According to DFT (r2SCAN), CrMoCo₈ (space group P4/m, #83) (remark: doubtful) has a volume of 11 Å³ per atom.

At the LAK level, Hf2MoPt (space group Fm-3m) shows a volume of 18 Å³ per atom.

At the HISS+SOC level, Ag2CdSiSe2Te2 (space group C2) shows a volume of 28 Å³ per atom.

According to DFT (r2SCAN), CaAuLiGe₂ (space group I-4m2, #119) has a volume of 19 Å³ per atom.

According to r2SCAN+SOC, Pt₃Sn₂Pb (space group R32, #155) has a volume of 21 Å³ per atom.

According to DFT-PBEsol, cubic WO₃ (under biaxial strain of +3.6% in the (111) plane) has a volume of 14 Å³ per atom. In experiments on unstrained WO3 (P21/c), the volume is 13.22 Å³/atom (diffraction).

At the DFT (r2SCAN) level, TiPd₃ (space group I4/mmm, #139) shows a volume of 15 Å³ per atom. In the lab, TiPd3 (Pm-3m) shows a volume of 13.94 Å³/atom (diffraction).

According to DFT-PBEsol, Li₄AgBr₅ (space group R3m, #160) has a volume of 25 Å³ per atom.

At the optPBE-vdW level, SrCa₅P₃At₃ (space group Cm, #8) (at 6 gigapascals) shows a volume of 28 Å³ per atom.

According to DFT-PBEsol, ordered Mg₀.₅Cd₂.₅Ir₂Ag (space group I4/mmm, #139) has a volume of 17 Å³ per atom.

At the DFT-PBEsol level, Ru5Ge (space group P2/m) (+1% uniaxial strain along [010]) (remark: doubtful: it relaxed to a cell whose proportions differ from the given one's by over 8%) shows a volume of 14 Å³ per atom.

According to hybrid DFT (HSE06), D019 YAl3 (space group P63/mmc) has a volume of 20 Å³ per atom.

According to DFT (LDA), KAuSe₂ (space group P4/mbm, #127) (under biaxial strain of -3% in the (100) plane) has a volume of 25 Å³ per atom. Measurements on unstrained KAuSe2 (P4/mbm) find a volume of 27.16 Å³/atom (diffraction).

According to DFT (r2SCAN), Pb3CdSe4 (space group C2/m) (-0.75% biaxial strain in the (010) plane) has a volume of 28 Å³ per atom.

According to PBEsol+U, 3R-LaCuO₂ (under biaxial strain of -2.4% in the (0001) plane) has a volume of 17 Å³ per atom. As measured, unstrained LaCuO2 (R-3m) has a volume of 18.10 Å³/atom (diffraction).

According to MS-B86bl, Zr₂ZnAl (space group Pmmm, #47) has a volume of 19 Å³ per atom.

According to DFT-PBEsol, MnRh₂Sn (space group I4/mmm, #139) has a volume of 15 Å³ per atom. As measured, MnRh2Sn (Fm-3m) has a volume of 15.20 Å³/atom (diffraction).

According to DFT (r2SCAN), Sc₂Te₃ (space group R-3c, #167) has a volume of 31 Å³ per atom. As measured, Sc2Te3 (Fddd) has a volume of 29.41 Å³/atom (298 K, diffraction).

At the HSE06+D3(BJ) level, BiSbTe₃ (space group P2/m, #10) shows a volume of 31 Å³ per atom.

According to DFT (r2SCAN), CsIn₄Cl₅ (space group I4/m, #87) has a volume of 35 Å³ per atom.

According to SG4, Sc₄Si₃ (space group I-43d, #220) has a volume of 19 Å³ per atom.

At the HSE12s level, Ta₂TiSi₃C₆ (space group P3m1, #156) shows a volume of 12 Å³ per atom.

At the hybrid DFT (HSE06) level, NbRh₂Al₃ (space group P4/mmm, #123) shows a volume of 14 Å³ per atom.

At the DFT-PBEsol level, ordered Cd₀.₂₅Hg₀.₅Zn₀.₂₅Te (space group P-4m2, #115) shows a volume of 33 Å³ per atom.